DFT results

CuGd3O6 (P-1, no. 2) | r2SCANh | calculated electronic band gap 1.89 eV
Ga3Mn2 (P4132, no. 213), no spin | r2SCAN meta-GGA | calculated electronic band gap 0.00 eV
InAl(BO3)2 (R-3) | an optimally tuned hybrid with spin-orbit coupling | calculated electronic band gap 7.44 eV
ZnSr2S3 (Pnma, no. 62) | r2SCAN meta-GGA | calculated electronic band gap 2.80 eV
alpha-GeSe (Pnma) | HSE06 hybrid DFT | calculated electronic band gap 1.14 eV; vs observed: band gap = 1.14 eV (orthorhombic, single crystal)
FeBaN2 (Cmce, no. 64) | HSE06 hybrid DFT | calculated electronic band gap 1.45 eV
MoLuO4 (P-1, no. 2) | HSE06 hybrid DFT | calculated electronic band gap 1.94 eV
CuYBaS3 (Cmcm, no. 63) | r2SCANh | calculated electronic band gap 2.06 eV
rock-salt CaO (Fm-3m) | HSE06 hybrid DFT | calculated electronic band gap 5.31 eV; vs observed: band gap = 6.9 eV (rocksalt)
SnFe2S4 (Pnma, no. 62) | HSE06 hybrid DFT | calculated electronic band gap 2.09 eV
TeSe5 (C2) | HSE06 hybrid DFT | calculated electronic band gap 1.00 eV
orthorhombic Ti2La2O7 (Cmc21, no. 36) | TASK | calculated electronic band gap 3.72 eV; vs observed: Ti2La2O7 (P21): optical gap = 4.0 eV
Ta2Bi2SrO9 (I4/mmm, no. 139) | G0W0 with spin-orbit coupling | calculated electronic band gap 3.19 eV; vs observed: Ta2Bi2SrO9 (Cmc21): band gap = 3.94 eV (photoconductivity)
Rh2TeO6 (P42/mnm, no. 136) | HSE06 hybrid DFT | calculated electronic band gap 1.48 eV
orthorhombic SnCaO3 | HSE06 hybrid DFT | calculated electronic band gap 4.23 eV; vs observed: optical gap = 4.44 eV (perovskite)
Nb5N4 (I4/m, no. 87) | r2SCAN meta-GGA | calculated electronic band gap 0.00 eV; vs observed: NbN0.8 (alloy, tetragonal, I4/mmm): band gap = 0 eV (a metal, no gap)
Al3Ir (P63/mmc, no. 194) | DFT (PBEsol) | calculated electronic band gap 0.00 eV
Ca2Ni3O8 (C2/m) | TASK | calculated electronic band gap 1.06 eV
In5Bi3 (I4/mcm) | DFT-LDA | calculated electronic band gap 0.00 eV; vs observed: band gap = 0 eV (tetragonal, a metal, no gap)
Ga2SiTe (I-42d) | DD-RSH-CAM with spin-orbit coupling | calculated electronic band gap 1.28 eV
ScSbTe3 (R3m, no. 160) | HSE06 hybrid DFT | calculated electronic band gap 0.93 eV
AlCdSbSe (Pmn21, no. 31) | r2SCAN+rVV10 | calculated electronic band gap 1.15 eV
In6Se7 (P21/m, no. 11) | HSE06 hybrid DFT | calculated electronic band gap 0.50 eV; vs observed: band gap = 0.52 eV (thermal activation of intrinsic conductivity)
InScTe3 (R3m, no. 160) | DD-r2SCANH with spin-orbit coupling | calculated electronic band gap 1.08 eV
PtLa3Si2 (Pnma, no. 62) | DFT (PBEsol) | calculated electronic band gap 0.00 eV
schafarzikite-type MgSb2O4 | r2SCAN meta-GGA | calculated electronic band gap 2.82 eV
YZr4O9 (P1) | r2SCAN meta-GGA | calculated electronic band gap 0.37 eV
BeRh2Ti (Fm-3m, no. 225) | r2SCAN meta-GGA | calculated electronic band gap 0.00 eV
MgCdZn2O4 (Pmn21) | HSE06 hybrid DFT | calculated electronic band gap 2.64 eV
ZrCu4Te4 (I-42m, no. 121) | HSE06 hybrid DFT | calculated electronic band gap 1.99 eV
ordered Mg0.25Cd0.5Zn0.25Se (I-42m, no. 121) | r2SCAN+rVV10 | calculated electronic band gap 1.70 eV
WBaN3 (C2/m, no. 12) | r2SCAN meta-GGA | calculated electronic band gap 1.41 eV